{"compound": "B20 cobalt monosilicide", "space_group": "P213", "system": "uniaxial strain ε = -3% along [110]", "method": "DFT (PBEsol)", "atomic volume [Å3/atom]": 10.4}
{"compound": "trigonal Sc3In2AlN6", "space_group": "P3m1", "system": "(0001) biaxial strain, ε = +1.5%", "method": "CHGNet 0.3.0+D3(BJ) (machine-learned potential)", "atomic volume [Å3/atom]": 11.3}
{"compound": "cubic Ba4Bi3", "space_group": "I-43d", "system": "(111) biaxial strain, ε = -0.75%", "method": "CHGNet 0.3.0 (machine-learned potential)", "atomic volume [Å3/atom]": 44.9, "measured": "unstrained Ba4Bi3 (I-43d): volume = 41.94 Å³/atom (diffraction)"}
{"compound": "orthorhombic Zn5SSe2Te2", "space_group": "Imm2", "system": "uniaxial strain ε = -2.4% along [100]", "method": "CHGNet 0.3.0 (machine-learned potential)", "atomic volume [Å3/atom]": 25.1}
{"compound": "α-cristobalite silica", "system": "uniaxial strain ε = +2% along [001]", "method": "DFT-LDA", "atomic volume [Å3/atom]": 12.9, "measured": "unstrained SiO2 (P41212): volume = 14.27 Å³/atom (diffraction)"}
{"compound": "trigonal CuZnO2", "space_group": "P3m1", "method": "SevenNet-0 (machine-learned potential)", "atomic volume [Å3/atom]": 12.0}
{"compound": "Ni3Cu3InBi", "space_group": "Pm", "system": "+1% biaxial strain in the (001) plane", "method": "SevenNet-l3i5 (machine-learned potential)", "remark": "doubtful: it relaxed to a cell whose proportions differ from the given one's by over 8%", "atomic volume [Å3/atom]": 14.7}
{"compound": "cubic Ge2SiN4", "space_group": "Fd-3m", "method": "DFT (r2SCAN)", "atomic volume [Å3/atom]": 9.4}
{"compound": "B2 TiRu", "space_group": "Pm-3m", "system": "+0.8% biaxial strain in the (110) plane", "method": "DFT (PBEsol)", "atomic volume [Å3/atom]": 14.3, "measured": "unstrained TiRu (Pm-3m): volume = 14.47 Å³/atom (diffraction)"}
{"compound": "MgZn2-type ScOs2", "method": "PET-MAD-S 1.6 (machine-learned potential)", "atomic volume [Å3/atom]": 16.5}
{"compound": "tetragonal W2Al", "space_group": "P42/mnm", "system": "(110) biaxial strain, ε = +1%", "method": "DFT (PBE)", "atomic volume [Å3/atom]": 15.6}
{"compound": "orthorhombic RbZnCoF6", "space_group": "Imma", "method": "PBE+U", "atomic volume [Å3/atom]": 15.8}